Simulation summary

At the GW (G0W0@PBE) level, AlSb [F-43m] (+3% uniaxial strain along [110], other dimensions held) shows a calculated minimum direct energy gap of 1.955 eV. Experiment gives unstrained AlSb (zincblende, F-43m) a smallest direct gap of 2.22 eV (298 K, electroreflectance).
According to GW (G0W0@PBE), trigonal Sc2GaN3 [#164] has a calculated minimum direct energy gap of 3.021 eV.
At the GW (G0W0@PBE) level, hexagonal boron nitride [#187] (at 1.5 GPa) shows a calculated minimum direct energy gap of 5.995 eV. Experimentally, BN (hexagonal (h-BN), P63/mmc) has a smallest direct gap of 6.4 eV (film, 300 K, photocurrent spectroscopy).
At the HSE06@PBE level, rhombohedral HfSiC2 [#160] (+0.5% biaxial strain in the (0001) plane) shows a calculated minimum direct energy gap of 2.136 eV.